Within DFT (LDA), a Se_S center (site 3 of 3) in cadmium sulfide CdS (space group R3m, #160) (1 out of 12) is found to have a computed maximum gap around the Fermi energy of 0.775 eV and a computed E_LUMO − E_HOMO of 0.775 eV. Measurements on undoped CdS (wurtzite, zincblende) find a band gap of 2.42 eV (300 K, direct).

Sn₄HfS₃Se₇ (space group P3m1, #156) was studied in PBE0, where its computed maximum gap around the Fermi energy equals 1.629 eV and its computed E_LUMO − E_HOMO equals 1.629 eV.

Within r²SCAN+D3(BJ), a neutral Ga_In center (site 2 of 5) in Ga₃In₅P₆As₂ (space group Pm, #6) (simulation box of 32 atoms) is found to have a computed maximum gap around the Fermi energy of 0.636 eV and a computed E_LUMO − E_HOMO of 0.636 eV.

Within DFT-HSE06, a Ru_Pb center in alpha-PbO (space group P4/nmm, #129) (1 out of 16) (remark: doubtful) is found to have a computed maximum gap around the Fermi energy of 0.910 eV. In the lab, undoped PbO (tetragonal alpha-PbO, P4/nmm) shows a band gap of 1.9 eV (optical measurement).

A Ca_Lu center in fergusonite NbLuO₄ (space group C2/c, #15) (1 out of 4) was studied in MGGAC, where its computed maximum gap around the Fermi energy equals 4.291 eV and its computed E_LUMO − E_HOMO equals 0.000 eV.

the scandium gallium nitride ScGa₅N₆ (space group P3m1, #156) was studied in DD-RSH-CAM, where its computed maximum gap around the Fermi energy equals 3.632 eV and its computed E_LUMO − E_HOMO equals 3.632 eV.

A Bi_V center (9-fold site) in strontium vanadium oxide SrV₃O₇ (space group Pmmn, #59) (1 out of 12) was studied in DFT-HSE06, where its computed maximum gap around the Fermi energy equals 0.788 eV, its computed E_LUMO − E_HOMO equals 0.689 eV, its net magnetic moment of the simulation cell (spin only) equals 10 μB and its largest atomic spin magnetic moment equals 0.786 μB.

ZnSiO3 (space group Ibam) was studied in DFT-HSE06, where its computed maximum gap around the Fermi energy equals 5.388 eV and its computed E_LUMO − E_HOMO equals 5.388 eV.

A Se_P center in potassium gold phosphide K₂AuP (space group Cmcm, #63) (1 out of 8) was studied in DFT-r2SCAN, where its computed maximum gap around the Fermi energy equals 0.931 eV and its computed E_LUMO − E_HOMO equals 0.000 eV.

A Rh_Ge center in chalcopyrite MgGeP₂ (1 out of 8) was studied in DFT-HSE06 (remark: doubtful), where its computed maximum gap around the Fermi energy equals 0.598 eV. Experiment gives undoped MgGeP2 (sphalerite, F-43m) a band gap of 2.0 eV.

Within evGW0@PBEsol, Sc₂MgGeO₆ (space group R3, #146) is found to have a computed maximum gap around the Fermi energy of 6.837 eV and a computed E_LUMO − E_HOMO of 6.837 eV.

Within DFT-HSE06, Ga5AlP3Sb3 (space group Pmm2) is found to have a computed maximum gap around the Fermi energy of 0.959 eV and a computed E_LUMO − E_HOMO of 0.959 eV.